Calculated properties

In experiments on TiO2 (Pbca), the volume is 10.72 Å³/atom (diffraction). Calculations on brookite titania with DFT (r2SCAN) yield a volume of 10.8 Å³/atom.

With DFT (PBEsol), we obtain for Na2IrF6 [P-31m] (at 2.5 GPa) a volume of 12.8 Å³/atom.